Calculated properties

crystal, space group, system, experiment, method, remark, average volume per atom [Å³ per atom]
Cd₂HgSTe₃Zn, Pmm2, -, -, PBEsol+D3(BJ), -, 29
HfTiZn, P4/nmm, -, -, DFT-PBEsol, -, 17
Ru2AlGa, P4/mmm, -, -, HSE12, -, 13
Mg₂SSe, P4̄m2, -, -, DFT-PBEsol, -, 24
Ba2AuN, R-3m, -, -, DFT (LDA), -, 26
CaMg₂Sb₂, P3̄m1, pressure: 6 GPa, CaMg2Sb2 (P-3m1) at ambient pressure: volume 28.51 Å³/atom (diffraction), DFT (LDA), -, 24
B₄Mo, P6₃/mmc, -, -, TM, -, 8
AgIn₃IrTi₃, P6̄, -, -, PET-MAD-S 1.6 (machine-learned potential), -, 18
Au₂BaGa₂, I4/mmm, "ε_[001] = +0.75%, uniaxial", -, DFT-HSE06, -, 24
Ca₄MgTe₅, Immm, -, -, DFT (LDA), -, 29
Ca₄OPSb, I4mm, -, -, DFT-PBEsol, -, 23
Ca2AlNbO6, I4/m, -, -, DFT-r2SCAN, -, 11
ZrOTe, P4/nmm, -, -, DFT (LDA), -, 19
Ga₃NSb₂, I4̄m2, -, -, TM, -, 22
CaPt3Cu2, P6/mmm, -, -, DFT-PBEsol, -, 17
Y2SiTe, C2/m, -, -, DFT-r2SCAN, -, 27
BaHfSe3, R-3c, -, -, DFT-r2SCAN, -, 28
CaIrRh₃Y, R3m, -, -, DFT-PBEsol, -, 17
CuMoNiTi₃, I4/mmm, "(110) biaxial strain, ε = +2%", -, EAM (force field), doubtful: it relaxed to a cell whose proportions differ from the given one's by over 8%, 15
SC16 GaAs, Pa-3, -, GaAs (F-43m): volume 22.59 Å³/atom (diffraction), DFT-PBEsol, -, 21
Br₅ClHf₂, Amm2, -, -, HSE06+D3(BJ), -, 29
CsI₃, R3̄m, -, CsI3 (Pnma): volume 47.45 Å³/atom (diffraction), DFT-HSE06, -, 51
C₄KNaPt₂Rb₂, Cm, -, -, DFT-HSE06, -, 24
1T-S₂Ti, -, -, volume 18.96 Å³/atom (diffraction), vdW-DF-cx, -, 18